Simulation summary

Crystal  Space group  Case  Theory  Remark  Result  measured
face-centered cubic zinc metal  -  -  SCAN  -  volume 14 Å³/atom  Zn (P63/mmc): volume 15.21 Å³/atom (diffraction)
MnO6Sr2Te  I4/m  -  r²SCAN+rVV10  not the ground state; doubtful: it includes the strain energy of another functional's geometry  formation energy -2.4 eV/atom  -
Mg2Co3As  R-3m  -  SevenNet-0 (machine-learned potential)  -  lowest optical phonon at the zone centre (negative if imaginary) 100.9 cm⁻¹  -
CdTe2Zn  Pmm2  -  DFT-HSE06  -  formation energy -0.6 eV/atom  -
CdMgSc2  Fm-3m  in the unit cell of MgSc2In  HSE03  -  density of states within about 0.2 eV of the Fermi level 0.785 states/eV per atom; mean Fermi velocity 3.146 10⁵ m/s  -
trilithium antimonide  Fm-3m  biaxially strained by +3% in the (001) plane, cell otherwise fixed  GW (G0W0 from PBE)  -  calculated smallest direct gap 2.828 eV  Li3Sb (Fm-3m): smallest direct gap 3.1 eV (film, optical)
Cu2CaGeTe4  I-42m  -0.8% biaxial strain in the (100) plane  PET-OMat-S+D3(BJ) (machine-learned potential)  -  volume 29 Å³/atom  -
fct CoPt  -  -  LDA+SOC  -  density of states within about 0.2 eV of the Fermi level 1.252 states/eV per atom; largest spin moment on one atom 1.729 μB; largest orbital moment on one atom, in size 0.088 μB  ordered moment 1.7 μB (for Co, on a powder)
ScV5  Cmmm  in the unit cell of ScMo5  DFT-r2SCAN  -  lowest optical phonon at the zone centre (negative if imaginary) 47.00 cm⁻¹  -
Cl6PRb  C2/m  -  DFT-PBEsol  doubtful  lattice constant b 7.014 Å  -
AgSbSe  Pmn21  -  DFT-r2SCAN  -  density of states within about 0.2 eV of the Fermi level 0.333 states/eV per atom; Drude plasma energy (mean over directions) 3.744 eV; resistivity times mean free path, ρλ (mean over directions) 23.89 10⁻¹⁶ Ω m²  -
C49 zirconium disilicide  -  -  DFT-r2SCAN  -  longest distance from Zr to its first shell of neighbours 2.981 Å  -
As5BGa3In  R3m  -  r²SCAN+SOC  -  density of states within about 0.2 eV of the Fermi level 0.019 states/eV per atom  -
InK5O2S  P4/mmm  -  DFT-PBEsol  -  density 2.433 g/cm³; mean distance to the nearest neighbour 2.544 Å; lattice constant a 5.183 Å; lattice constant c 9.513 Å; mean distance from the In site to its 2 nearest neighbours 2.112 Å  -
HfPt5  Cmmm  -  DFT-HSE06  without LO-TO splitting  highest zone-center phonon 176 cm-1  -
gallium monoarsenide  -  sheared by +1.5% between the [110] and [001] axes  DFT-HSE06  -  calculated smallest direct gap 1.326 eV; energy relative to the unstrained cell 0.981 meV/atom; shear stress 0.912 GPa  unstrained GaAs (sphalerite, F-43m): band gap 1.43 eV (at Γ)
Ge2Si  Imm2  -  DFT-PBEsol  without LO-TO splitting  highest zone-center phonon 401 cm-1  -
Ga2AsP  P-4m2  2 + 2 superlattice  TASK  -  calculated band gap 2.1 eV  GaP0.5As0.5 (alloy, F-43m): band gap 2.05 eV
BaCaOSe  P63mc  in the unit cell of BaCaOS  SevenNet-0 (machine-learned potential)  -  lowest optical phonon at the zone centre (negative if imaginary) 45.96 cm⁻¹  -
SrMoF6  I4/m  +2% uniaxial strain along [110], other dimensions held  DFT-PBEsol  -  lowest optical phonon at the zone centre (negative if imaginary) 29.36 cm⁻¹  -
InPt3  Cmmm  -  DFT-r2SCAN  -  formation energy -0.3 eV/atom  -
YAP (yttrium monoaluminate)  -  biaxially strained by -2.4% in the (001) plane, cell otherwise fixed  HISS  -  calculated band gap 8.2 eV  -
AsGa8P7  F-43m  -  GFN1-xTB (tight binding)  -  volume 23 Å³/atom  -
AgHf2Pd3  P4mm  uniaxially strained by +0.5% along [001]  DFT-r2SCAN  -  volume 17 Å³/atom  -